DFT results

Formula & Space group & System & Method & Remark & Result & expt. \\
\hline
CrMn2Ni & Fm-3m & +2.4% biaxial strain in the (001) plane & optPBE-vdW & doubtful & volume 12.1 Å³ per atom & - \\
Mn$_{2}$InC$_{2}$ & Cmmm & - & r²SCAN & not the ground state & magnetic moment 1.45 μB per atom & - \\
Al$_{4}$TiSnO$_{10}$ & Amm2 & - & GGA-PBEsol & doubtful & hole mass (harmonic mean over directions) 1.351 m_e & - \\
AgAl & P2/m & - & r²SCAN & - & lattice constant a 4.741 Å; lattice constant b 2.884 Å; lattice constant c 7.204 Å; density 6.823 g/cm³; mean distance to the nearest neighbour 2.760 Å; β of the conventional cell 91.27 ° & - \\
4H-SnS2 & P63mc & - & r2SCAN+rVV10 & - & calculated band gap 1.55 eV & band gap 2.22 eV (4-layer polytype, optical absorption) \\
BaSrAl$_{4}$ & Imm2 & - & GGA-PBEsol & - & longitudinal speed of sound in a polycrystal 4.997 km/s; transverse speed of sound in a polycrystal 3.108 km/s; elastic Debye temperature 347.4 K & - \\
InGa$_{5}$P$_{3}$As$_{3}$ & P3m1 & - & PET-MAD-S 1.6 (machine-learned potential) & - & volume 22.4 Å³ per atom & - \\
In6Si5 & R-3c & - & HSE & - & electron effective mass 0.07 electron masses & - \\
Hf$_{3}$TiO$_{8}$ & I$\bar{4}$2m & - & GGA-PBEsol & - & lowest optical phonon at the zone centre (negative if imaginary) 67.70 cm⁻¹ & - \\
chalcopyrite zinc silicon diphosphide & I$\bar{4}$2d & uniaxially strained by -3% along [110] & vdW-DF2 & - & energy relative to the unstrained cell 7.749 meV/atom; uniaxial stress, positive in tension -4.073 GPa & - \\
AlSCl & P3m1 & - & HSE06+D3 & - & lowest optical phonon at the zone centre (negative if imaginary) 81.49 cm⁻¹ & - \\
Sn$_{2}$GeSe$_{2}$S & Cm & - & PET-MAD-S 1.6 (machine-learned potential) & doubtful: it relaxed to a cell whose proportions differ from the given one's by over 8% & volume 26.1 Å³ per atom & - \\
MnIr$_{3}$ & P4/mmm & (110)-plane biaxial strain: +2.25% & GGA-PBEsol & not the ground state & calculated band gap 0.00 eV & - \\
InAl$_{4}$P$_{3}$Bi$_{2}$ & R3m & - & SCAN0 & - & calculated band gap 1.15 eV & - \\
MgSnF6 & R-3 & - & vdW-DF & - & volume 13.3 Å³ per atom & - \\
LaAu$_{4}$ & I4/mmm & - & GGA-PBEsol & - & elastic constant C33 153.4 GPa; elastic constant C44 14.29 GPa; Poisson's ratio (Hill average) 0.421; longitudinal speed of sound in a polycrystal 3.101 km/s; transverse speed of sound in a polycrystal 1.148 km/s; elastic Debye temperature 140.8 K & - \\
CaMg$_{7}$O$_{8}$ & P3m1 & - & BEEF-vdW & - & volume 12.9 Å³ per atom & - \\
molybdenum(VI) sulfide (MoS$_{3}$) & Imma & (001)-plane biaxial strain: -1% & HSE & - & calculated band gap 0.00 eV & - \\
Ta$_{5}$NbC$_{4}$ & P4/m & - & r2SCAN+SOC & - & formation energy -0.24 eV per atom & - \\
ZnSc2O & R3m & - & HSE & - & density of states within about 0.2 eV of the Fermi level 0.526 states/eV per atom; mean Fermi velocity 3.417 10⁵ m/s & - \\
PrMnSi & P4/nmm & keeping the PrRhSi lattice & GGA-PBEsol & without LO-TO splitting & highest zone-center phonon 361 cm⁻¹ & - \\
MgAs2 & I4122 & on the lattice of CdAs2 & r²SCAN & - & mean distance to the nearest neighbour 2.550 Å; mean distance from the Mg site to its 4 nearest neighbours 2.720 Å & - \\
Nb$_{3}$CN$_{2}$ & Amm2 & - & GGA-PBEsol & - & lowest optical phonon at the zone centre (negative if imaginary) 177.1 cm⁻¹; electron-phonon coupling constant λ 0.306; electrons' mean free path at 300 K 8.857 nm & - \\
ZrAuAl & F$\bar{4}$3m & - & PBEsol+SOC & - & calculated band gap 0.26 eV & - \\